Simulation summary

CaLaIrGa (Amm2) / r2SCAN meta-GGA / formation energy: -0.66 eV/atom
C24H30Fe4O14 (No. 2) / r²SCAN+rVV10 / formation energy: -0.56 eV/atom
La3Pt6Zn2 (No. 229) / r2SCAN meta-GGA / formation energy: -1.01 eV/atom
Al6Fe5Mn (No. 65) / r2SCAN meta-GGA / formation energy: -0.27 eV/atom
Co3Ga16Tb4 (No. 123) / r2SCAN meta-GGA / formation energy: -0.53 eV/atom
Ni3TeO6 (P21/c) / r²SCAN+U / formation energy: -1.20 eV/atom; vs measured: Ni3TeO6 (R3): formation enthalpy -1265 kJ/mol (powder, 298 K, transpiration vapour pressure)
CoIrMnSn (No. 216) / r2SCAN meta-GGA / formation energy: -0.28 eV/atom
AgF6MgNi (No. 15) / r²SCAN+U / formation energy: -2.46 eV/atom
Na2(HF2)F2 (P2/m) / r2SCAN meta-GGA / formation energy: -2.17 eV/atom
GdRu2Si4Y (No. 6) / r2SCAN meta-GGA / formation energy: -0.89 eV/atom
Hf2ZrIrAg2Al3 (Amm2) / r2SCAN meta-GGA / formation energy: -0.50 eV/atom
Co5ZnAl4 (P4/mmm) / r2SCAN meta-GGA / formation energy: -0.41 eV/atom